Calculated properties

* chalcopyrite CuGaS2: AM05 bulk elastic modulus 85 GPa; vs experiment: bulk modulus = 94 GPa (chalcopyrite)
* rock-salt MgS [Fm-3m]: r2SCAN-L V/N 17.3 Å³/atom; vs experiment: volume = 17.61 Å³/atom (diffraction)